DFT results

rutile MgF2 (P42/mnm) by DFT-LDA → computed smallest direct band-gap energy Eg,dir 7.09 eV [observed: band gap = 12.4 eV (reflectance)]
Cr2N (P-31m, #162) by GGA-PBEsol → volume 9.3 A^3/atom [observed: volume = 9.97 Å³/atom (diffraction)]
RbPSe6 (Pca21, #29), r2SCAN+rVV10 optimized structure by r²SCAN0 → computed band-gap energy 3.50 eV
Pd3Si (Pnma, #62) by r²SCAN+rVV10 → lattice constant a 5.784 angstrom, unit-cell parameter b 7.533 angstrom, unit-cell edge length c 5.264 angstrom [observed: a = 5.735, b = 7.555, c = 5.26 Å (diffraction, on the paper's own axes)]
Pb4(BO3)2(SO4) (P21/c) by GGA-PBE → volume 15.6 A^3/atom [observed: volume = 14.55 Å³/atom (294 K, diffraction)]
Cs-I by GGA-PBEsol → magnetization M 0.00 Bohr magnetons per atom
monoclinic Cu2GeS3 by revPBE → lattice constant a 6.549 angstrom, unit-cell parameter b 11.420 angstrom, unit-cell edge length c 6.592 angstrom, unit-cell angle β 109.16 deg [observed: a = 6.449, b = 11.319, c = 6.428 Å (on the paper's own axes)]
Rb2ZrF6 (P-3m1, #164) by PBE+D3 → lattice constant a 6.181 angstrom, unit-cell edge length c 4.844 angstrom [observed: a = 6.16, c = 4.82 Å (diffraction)]
wurtzite ZnO by HSE06+D3 → volume 11.7 A^3/atom [observed: volume = 11.90 Å³/atom (293 K, diffraction)]
beta-CdP2 (P43212, #96) by r²SCAN+rVV10 → cohesive energy E_coh 2.98 eV/atom
tetragonal CsO2 by HSE → site-resolved spin magnetic moment of O 0.31 Bohr magnetons
chalcopyrite CdSiAs2 by GGA-PBE → computed band-gap energy 0.42 eV [observed: band gap = 1.55 eV (chalcopyrite)]
P2Se5 (P21/c, #14) by vdW-DF3-opt2 → lattice constant a 6.905 angstrom, unit-cell parameter b 20.007 angstrom, unit-cell edge length c 5.592 angstrom, unit-cell angle β 113.28 deg
SrMn2As2 (P-3m1, #164) by rVV10 → volume 22.6 A^3/atom
lorándite TlAsS2 by revPBE (remark: it relaxed far from the starting structure) → formation energy from the elements -0.27 eV/atom
CrP4 (C2/c, #15) by vdW-DF2 → longitudinal velocity of sound 6.44 km s⁻¹, transverse speed of sound 3.81 km s⁻¹, Debye temperature TD 463 K